Computed values

PbMgSn2Cl8 in P2/m, No. 10 | r2SCAN with spin–orbit coupling | SOC-induced valence-band spin splitting 0.00 meV | valence-band spin-splitting strength αv 0.00 eV Å | energy separation of the spin-split conduction bands 0.00 meV | spin-splitting coefficient αCB 0.00 eV Å
Cu3I2Cl in Imm2, No. 44 | r2SCAN+rVV10 | energy above the hull (EAH) 52 meV atom⁻¹ | E_coh per atom 3.06 eV atom⁻¹ | ρ_calc 5.55 g/cm³ | ΔEf with SOC -0.278 eV atom⁻¹
KTlSiTe2Se in C2/m, No. 12 | r2SCAN+rVV10 | formation energy from the elements -0.6 eV atom⁻¹
Ag2SeS in Cm, No. 8 | r²SCAN (remark: elastically unstable) | elastic stiffness constant C44 8.9 GPa | elastic stiffness constant C55 15.5 GPa | elastic stiffness constant C66 -6.3 GPa | elastic stiffness constant C15 -1.5 GPa | elastic stiffness constant C25 12.1 GPa | elastic stiffness constant C35 9.4 GPa
Ho2Ni3B6 in Cmmm, No. 65 | r²SCAN | CIE L* 78 | CIELAB a* 4 | colour coordinate b* 5 | chroma C* 6
La2YSe3 in Fddd, No. 70 | r2SCAN+rVV10 | La 5d orbital occupancy per atom 2.2 | La 4f orbital occupancy per atom 0.2 | occupied La 4f band center relative to the Fermi level -2.24 eV | Y 4d orbital occupancy per atom 2.0 | Se 4p orbital occupancy per atom 4.5 | occupied Se 4p band center relative to the Fermi level -4.70 eV
Ga8Al in I4/mmm, No. 139 | r²SCAN | unscreened Drude plasma energy 11.80 eV | smallest principal value of unscreened ħω_p 11.36 eV | lowest plasmon frequency 13.83 eV | quasi-static Q_LSPR (−ε1/ε2) at 633 nm 2.6 | fraction of incident sunlight absorbed by an opaque specimen 6 % | T_vis of a 10 nm film 9 %
PaVO4 in Cmmm, No. 65 | r²SCAN | average on-site plus induced spin moment μs per V 2 Bohr magnetons
K4BeP2 in R-3m, No. 166 | r2SCAN+rVV10 | elastic stiffness constant C11 36.3 GPa | elastic stiffness constant C12 12.8 GPa | elastic stiffness constant C13 8.1 GPa | elastic stiffness constant C33 50.8 GPa | elastic stiffness constant C44 4.5 GPa | elastic stiffness constant C14 1.2 GPa
germanium telluride in Pmmn, No. 59 | HSE06 | calculated energy gap 0.5 eV [experimental value: GeTe (amorphous): optical gap = 0.7 eV (298 K, Tauc extrapolation, optical absorption)]
LuTl3 in Pm-3m, No. 221 | r²SCAN | unscreened Drude plasma energy 6.96 eV | lowest plasmon frequency 11.13 eV | quasi-static Q_LSPR (−ε1/ε2) at 633 nm 1.4 | fraction of incident sunlight absorbed by an opaque specimen 22 % | T_vis of a 10 nm film 25 % | ⟨ε2^inter⟩ (800–2500 nm) 52
lanthanum(III) tungstate in C2/c, No. 15 | r²SCAN | band gap pressure coefficient 19.0 meV/GPa | calculated volume deformation potential of the band gap aV -1.19 eV | calculated volume deformation potential of the minimum direct band gap -1.13 eV | incompressibility K 62.4 GPa [experimental value: bulk modulus = 63.4 GPa (powder, diamond-anvil-cell XRD to 6 GPa)]